{"compound": "monoclinic potassium hexabromostannate(IV)", "method": "r2SCAN+rVV10", "ΔH_f [eV/atom]": -1.36, "experiment": "formation enthalpy -1214 kJ/mol (at 298 K, by solution calorimetry)"}
{"compound": "Au3Ga4MgY2", "space_group": "P-4m2", "method": "r2SCAN", "volume per atom [Å³ per atom]": 19.6}